| formula | space group | system | method | remark | result | expt. |
|---|---|---|---|---|---|---|
| Sn2ZnO3 | - | two-dimensional (2D) nanosheet | DFT (r2SCAN) | doubtful: it relaxed to a cell whose proportions differ from the given one's by over 8% | lowest optical phonon at the zone centre (negative if imaginary) 37.47 cm⁻¹ | - |
| FeMn2ReO6 | P21/c | - | PBE+U | - | net magnetic moment 0.00 μB per atom | saturation moment per atom 0.5 μB (magnetisation) |
| Mg2TiSn3O10 | Cm, no. 8 | - | rigid-ion Morse (force field) | - | volume 12.6 Å³ per atom | - |
| cristobalite-type AlPO4 | I-4, no. 82 | - | DFT (PBE) | - | theoretical smallest direct gap 5.654 eV | - |